Calculated properties

Fe2CoNi [Imm2]
functional: r2SCAN+rVV10
net spin moment: 2.0 Bohr magnetons per atom

L10 FeNi
functional: PW91
net spin moment: 1.6 Bohr magnetons per atom
expt.: Fe0.5Ni0.5 (alloy, Fm-3m): saturation moment per atom = 1.69 μB (experimental value quoted from Swartzendruber et al.)

L11 PtCo
functional: optB86b-vdW
remark: not the ground state
net spin moment: 0.0 Bohr magnetons per atom
expt.: PtCo (tetragonal, P4/mmm): saturation moment per atom = 1.18 μB

TiCu$_3$O$_4$ [P2/m, monoclinic]
functional: r²SCAN
net spin moment: 0.1 Bohr magnetons per atom

PbRuO$_3$ [Pm-3m, cubic], on the lattice of BaRuO3
functional: r²SCAN
net spin moment: 0.5 Bohr magnetons per atom

Ni$_4$Sn$_2$As$_2$O$_{13}$ [Imm2, orthorhombic]
functional: r²SCAN
net spin moment: 0.0 Bohr magnetons per atom

Gd2Os2GaB2 [C2/c]
functional: PBE+U
net spin moment: 2.0 Bohr magnetons per atom

CoSi2 [P6/mmm]
functional: LDA
net spin moment: 0.0 Bohr magnetons per atom

Li4Co3TeO8 [R-3m]
functional: PBE+U
net spin moment: 0.6 Bohr magnetons per atom

NaFeF$_3$ (sodium iron trifluoride) [Cmcm, orthorhombic]
functional: HSE06
net spin moment: 0.8 Bohr magnetons per atom

KAlCrO$_4$ [Imm2, orthorhombic]
functional: r²SCAN
net spin moment: 0.3 Bohr magnetons per atom

SbFeAl$_2$O$_6$ [R3, rhombohedral]
functional: PBE+U
net spin moment: 0.0 Bohr magnetons per atom

Fe$_3$Pd$_5$ [Pm, monoclinic]
functional: PBEsol
net spin moment: 1.3 Bohr magnetons per atom

MnFeCo3Ni3 [P-4m2], -3% biaxial strain in the (001) plane, other dimensions held
functional: r²SCAN
net spin moment: 1.7 Bohr magnetons per atom

FeCo$_3$S$_8$ [R-3, rhombohedral]
functional: PBE
net spin moment: 0.2 Bohr magnetons per atom

spinel MnRh$_2$O$_4$
functional: TPSS
net spin moment: 0.0 Bohr magnetons per atom